First-principles data

alpha-NaN$_3$
functional: PET-MAD-S 1.6 (machine-learned potential)
volume: 14.1 Å³ per atom

LaScTa₂O₈ (space group P2, no. 3)
functional: DFT-HSE06
volume: 12.8 Å³ per atom

Ti$_3$PdNi$_2$ (space group P4/mmm)
functional: EAM (force field)
remark: doubtful: it relaxed to a cell whose proportions differ from the given one's by over 8%
volume: 15.0 Å³ per atom

CuAgB$_2$Se$_4$ (space group I-4)
functional: MS1
volume: 18.0 Å³ per atom

Ni2In3 (space group P-3m1)
functional: DFT-r2SCAN
volume: 17.6 Å³ per atom
experiment: volume = 17.65 Å³/atom (diffraction)

HfPtAl (space group P-62m)
functional: r2SCAN+SOC
volume: 17.4 Å³ per atom

Hg$_8$Zn$_4$Se$_6$TeS$_5$ (space group Cm)
functional: DFT-PBEsol
volume: 25.7 Å³ per atom

Co$_3$Ni (space group I4/mmm)
functional: EAM (force field)
volume: 11.1 Å³ per atom

Ag2SnSSe2 (space group Cmc21)
functional: DFT-r2SCAN
volume: 26.6 Å³ per atom

SnGeSi$_4$ (space group I-4m2)
functional: PET-OMat-S (machine-learned potential)
volume: 23.2 Å³ per atom

BaZn$_2$SiGeO$_7$ (space group P2$_1$/m)
functional: DFT-r2SCAN
volume: 14.6 Å³ per atom

Y$_2$Zn$_2$Al (space group P4/mbm)
functional: PET-MAD-S 1.6 (machine-learned potential)
volume: 21.6 Å³ per atom

Ti2InN (space group R-3m)
functional: r2SCAN+SOC
volume: 14.3 Å³ per atom

Sr$_3$TaNbO$_8$ (space group R3m)
functional: MS2
volume: 15.7 Å³ per atom

Co2PtNi2Al5 (space group P4/mmm)
functional: SevenNet-l3i5 (machine-learned potential)
volume: 12.4 Å³ per atom

CuCd2GaSe4 (space group Fmm2)
functional: DFT-PBEsol
volume: 24.7 Å³ per atom